Simulation summary

Task: estimate the MS0 result for triclinic manganese orthovanadate (space group P-1, no. 2).
Answer: maximum spin magnetic moment on a single atom 4.470 μ_B
In the lab, Mn3V2O8 (Cmce) shows an ordered moment of 3.9 μB (for Mn, 3.04 K, neutron powder diffraction).

Task: estimate the HSEsol result for O (space group P42/mnm).
Answer: maximum spin magnetic moment on a single atom 0.828 μ_B

Q: What does DFT-r2SCAN give for tetragonal Cu1 Gd1 O1 Se1 (space group P4/nmm, no. 129)?
A: The maximum spin magnetic moment on a single atom is 6.912 μ_B.

Task: estimate the r2SCAN+SOC result for CuSiO3 (space group Pmma) (remark: not the ground state).
Answer: maximum spin magnetic moment on a single atom 0.693 μ_B and max. abs. orbital moment on a single atom 0.027 μ_B

Q: What does r2SCANh give for rhombohedral F6 Ni1 Pt1 (space group R-3, no. 148)?
A: The maximum spin magnetic moment on a single atom is 1.781 μ_B.

Task: estimate the DFT-r2SCAN result for AgCuAsO4 (space group I-4).
Answer: maximum spin magnetic moment on a single atom 0.660 μ_B

Task: estimate the optB88-vdW+U result for MgMnC2O6 (space group R-3) (-1.5% biaxial strain in the (10-10) plane).
Answer: maximum spin magnetic moment on a single atom 4.660 μ_B

Q: What does HSE12 give for AgCr4NiSe8 (space group F-43m) (remark: doubtful)?
A: The maximum spin magnetic moment on a single atom is 3.156 μ_B.